First-principles data

| Compound | Symmetry | Functional | Remark | Result | measured |
|---|---|---|---|---|---|
| InGaO3 | R32, No. 155 | PBE | - | stiffness matrix element C44 59.96 GPa; VRH Poisson's ratio 0.324; polycrystalline longitudinal elastic wave velocity vl 6.287 km/s; vt (polycrystal) 3.212 km/s; Debye temperature (elastic) 473.2 K | - |
| In2Ga2Sb3P | R3m, No. 160 | PBE | doubtful | stiffness matrix element C44 21.78 GPa; VRH Poisson's ratio 0.350; empirical-model Hv 2.224 GPa; polycrystalline longitudinal elastic wave velocity vl 3.514 km/s; vt (polycrystal) 1.687 km/s; Debye temperature (elastic) 180.4 K | - |
| BeSnAs2 | R3m, No. 160 | MACE-MPA-0+D3(BJ) (machine-learned potential) | - | stiffness matrix element C44 24.04 GPa; VRH Poisson's ratio 0.310; polycrystalline longitudinal elastic wave velocity vl 4.624 km/s; vt (polycrystal) 2.425 km/s; Debye temperature (elastic) 287.7 K | - |
| CdHgSeTe | P3m1 | LDA | - | stiffness matrix element C44 11.79 GPa; VRH Poisson's ratio 0.372; polycrystalline longitudinal elastic wave velocity vl 3.138 km/s; vt (polycrystal) 1.414 km/s; Debye temperature (elastic) 151.9 K | - |
| TlSe-type TlInTe2 | - | PBEsol | - | stiffness matrix element C44 17.01 GPa; VRH Poisson's ratio 0.257; polycrystalline longitudinal elastic wave velocity vl 2.518 km/s; vt (polycrystal) 1.440 km/s; Debye temperature (elastic) 151.3 K | Debye temperature = 148 K (TlSe type) |
| Sc2InAl2N5 | R-3m, No. 166 | MACE-MPA-0+D3(BJ) (machine-learned potential) | - | stiffness matrix element C44 114.0 GPa; VRH Poisson's ratio 0.271 | - |
| CoNi3Pd4 | R-3m, No. 166 | SevenNet-0 (machine-learned potential) | - | stiffness matrix element C44 45.10 GPa; maximum zone-centre vibrational frequency of the computational cell 235.7 cm^-1; mixing energy relative to CoPd and NiPd in the R-3m structure 7.872 meV per atom; VRH Poisson's ratio 0.354; polycrystalline longitudinal elastic wave velocity vl 4.731 km/s; vt (polycrystal) 2.247 km/s | - |
| Al4AsP3 | P6_3mc, No. 186 | PET-OMat-S (machine-learned potential) | - | stiffness matrix element C44 38.07 GPa; maximum zone-centre vibrational frequency of the computational cell 422.2 cm^-1; mixing energy relative to AlAs and AlP in the P63mc structure 2.463 meV per atom | - |
| Fe2SeTe | P-6m2 | PET-OMat-S (machine-learned potential) | - | stiffness matrix element C44 13.10 GPa | - |
| Ni4FeRu3 | R-3m, No. 166 | SevenNet-l3i5 (machine-learned potential) | - | stiffness matrix element C44 63.62 GPa; VRH Poisson's ratio 0.355 | - |
| Tl2FeGeTe4 | I-42m | SevenNet-l3i5 (machine-learned potential) | - | stiffness matrix element C44 6.64 GPa; VRH Poisson's ratio 0.327; polycrystalline longitudinal elastic wave velocity vl 2.113 km/s; vt (polycrystal) 1.071 km/s; Debye temperature (elastic) 112.6 K | - |
| GaBNSb | P3m1, No. 156 | PET-MAD-S 1.6 (machine-learned potential) | - | stiffness matrix element C44 32.32 GPa | - |
| CoNi2Cu2 | I4/mmm, No. 139 | EAM (force field) | - | stiffness matrix element C44 99.15 GPa; VRH Poisson's ratio 0.293; polycrystalline longitudinal elastic wave velocity vl 5.123 km/s; vt (polycrystal) 2.770 km/s; Debye temperature (elastic) 409.8 K | - |
| K2HCl | R-3m, No. 166 | PET-OMAD-S (machine-learned potential) | - | stiffness matrix element C44 12.08 GPa; VRH Poisson's ratio 0.241; polycrystalline longitudinal elastic wave velocity vl 3.980 km/s; vt (polycrystal) 2.326 km/s; Debye temperature (elastic) 257.4 K | - |
| Mg6Sb3As | R-3m, No. 166 | PET-OMat-S (machine-learned potential) | - | stiffness matrix element C44 19.14 GPa; maximum zone-centre vibrational frequency of the computational cell 301.6 cm^-1 | - |
| CoZnTe2 | P-3m1, No. 164 | SevenNet-l3i5 (machine-learned potential) | - | stiffness matrix element C44 21.76 GPa; VRH Poisson's ratio 0.338; polycrystalline longitudinal elastic wave velocity vl 3.536 km/s; vt (polycrystal) 1.751 km/s; Debye temperature (elastic) 215.1 K | - |
| Zn3SeTe2 | P3m1, No. 156 | PET-OMAD-S (machine-learned potential) | - | stiffness matrix element C44 21.19 GPa; VRH Poisson's ratio 0.300; polycrystalline longitudinal elastic wave velocity vl 3.901 km/s; vt (polycrystal) 2.087 km/s; Debye temperature (elastic) 233.9 K | - |
| NiCu9 | P-6m2 | EAM (force field) | - | stiffness matrix element C44 32.03 GPa; VRH Poisson's ratio 0.345 | - |
| matlockite-type CaFCl | - | PBE | - | stiffness matrix element C44 27.70 GPa; VRH Poisson's ratio 0.292; polycrystalline longitudinal elastic wave velocity vl 5.074 km/s; vt (polycrystal) 2.750 km/s; Debye temperature (elastic) 350.5 K | - |
| Al4P2S3 | P-6m2, No. 187 | PBE | - | stiffness matrix element C44 7.43 GPa | - |
| Zn5CdS2Se4 | R3, No. 146 | Stillinger-Weber (force field) | - | stiffness matrix element C44 30.97 GPa; maximum zone-centre vibrational frequency of the computational cell 432.5 cm^-1; mixing energy relative to Cd3SSe2 and Zn3SSe2 in the R3 structure 10.51 meV per atom; VRH Poisson's ratio 0.306; polycrystalline longitudinal elastic wave velocity vl 4.942 km/s; vt (polycrystal) 2.611 km/s | - |
| MgSiO3 | R32, No. 155 | rigid-ion Morse (force field) | - | stiffness matrix element C44 46.15 GPa; maximum zone-centre vibrational frequency of the computational cell 914.4 cm^-1; VRH Poisson's ratio 0.343; polycrystalline longitudinal elastic wave velocity vl 9.271 km/s; vt (polycrystal) 4.531 km/s; Debye temperature (elastic) 725.6 K | MgSiO3 (Pbca): Poisson's ratio = 0.215 (295 K, Voigt-Reuss-Hill average of measured elastic constants); MgSiO3 (bridgmanite, Pnma): longitudinal speed of sound = 10.94 km/s; MgSiO3 (enstatite, Pbca): Debye temperature = 731 K (from elastic constants, from room-temperature mean sound velocity); MgSiO3 (perovskite, Pnma): transverse speed of sound = 6.69 km/s (298 K, isotropic average) |
| Hf2NbTi2C5 | R3m, No. 160 | PET-OMAD-S (machine-learned potential) | - | stiffness matrix element C44 188.2 GPa; VRH Poisson's ratio 0.226 | - |
| CsRbPtCl3Br3 | R3m, No. 160 | PET-OMAD-S (machine-learned potential) | - | stiffness matrix element C44 5.07 GPa; maximum zone-centre vibrational frequency of the computational cell 317.8 cm^-1 | - |